Calculated properties

* tetragonal Hg₃ZnS₄ (No. 121): r2SCAN density 6.82 g/cm³, energy above competing phases 30 meV/atom, cohesive energy 2.23 eV/atom
* hexagonal TaBeAl (No. 194): r2SCAN volume 14 Å³/atom
* rhombohedral Ba₆IrPt (No. 146): r2SCAN density 4.89 g/cm³, energy above competing phases -8 meV/atom, cohesive energy 3.54 eV/atom, states at Fermi level 0.79 per eV per atom
* orthorhombic BaNb₃O₈ (No. 38): r2SCAN least plasma energy over polarisations 0.95 eV, ratio of the second-greatest to the greatest of the three principal plasma energies 0.94, share of sunlight that a flat surface absorbs 71 %, transmittance of daylight through a film 10 nm thick 94 %, plasmonic quality −ε1/ε2 at 633 nm 0.00, reflectance at 633 nm 8 %
* orthorhombic HgCd₃As₂I₃ (No. 61): HSE06 computed band gap 2.0 eV
* rhombohedral ZnSc₈Hf₃Zr₄N₁₆ (No. 166): r2SCAN contrast of the reflectance between polarisations at 633 nm 11 points, redness a* less yellowness b* 51
* orthorhombic SrCuO₂: HSE06, on the structure from r2SCAN+U electronic permittivity 4.23
* tetragonal PbTiO₃ (lead titanium oxide) (No. 91): HSE06 net magnetic moment 0.0 μB/atom
* tetragonal HfZnGa₂ (No. 123), start: r²SCAN: G0W0@r2SCAN lifetime of electrons at 2 eV by G0W0 15.2 fs, inelastic mean free path of electrons at 2 eV by G0W0 10.0 nm, lifetime of holes at 2 eV by G0W0 17.7 fs, inelastic mean free path of holes at 2 eV by G0W0 12.2 nm, inelastic mean free path of electrons at 5 eV by G0W0 1.8 nm
* monoclinic NaTi₂BrCl₈ (No. 11): Slack's formula on r2SCAN+U+rVV10's elastic constants lattice thermal conductivity at 300 K by Slack's formula 0.5 W/(m K)
* hexagonal Nb₂AlB₆ (No. 191): r2SCAN formation energy -0.5 eV/atom
* PbO (P4/nmm): r2SCAN bulk modulus 24 GPa; vs expt.: bulk modulus 23.1 GPa (powder, high-pressure X-ray diffraction)
* cubic Y₃ZrO (No. 221): r2SCAN London penetration depth without defects in r2SCAN, with any correction for spin-orbit coupling 71 nm, coherence length without defects in r2SCAN, with any correction for spin-orbit coupling 316 nm, product of λ and the phonons' mean square energy in r2SCAN, with any correction for spin-orbit coupling 125 meV², logarithmic mean energy of the phonons that couple in r2SCAN, with any correction for spin-orbit coupling 12.9 meV
* BaCdZnP2 (P3m1): r2SCAN computed least direct gap 0.92 eV
* orthorhombic Nb₂ON₂F (No. 65), wavelength: 633, thickness: 10: PBEsol least plasma energy over polarisations 3.57 eV, ratio of the second-greatest to the greatest of the three principal plasma energies 0.97, width of the clear window above the lowest plasmon 0.00 eV, reflectance at 633 nm 16 %, plasmonic quality −ε1/ε2 at 633 nm 0.00, lightness L* 50
* tetragonal TiPd₅Hg₂ (No. 123): Eliashberg theory (on r2SCAN's linear response, with PBEsol's spin-orbit correction) Sommerfeld coefficient γ in r2SCAN, with any correction for spin-orbit coupling 3.36 mJ/(mol K²), superconducting temperature by anisotropic Eliashberg theory in r2SCAN, with any correction for spin-orbit coupling 0.0 K, electron-phonon coupling λ in r2SCAN, with any correction for spin-orbit coupling 0.09, superconducting temperature by isotropic Eliashberg theory in r2SCAN, with any correction for spin-orbit coupling 0.0 K, product of λ and the phonons' mean square energy 22 meV², logarithmic mean energy of the phonons that couple in r2SCAN, with any correction for spin-orbit coupling 12.7 meV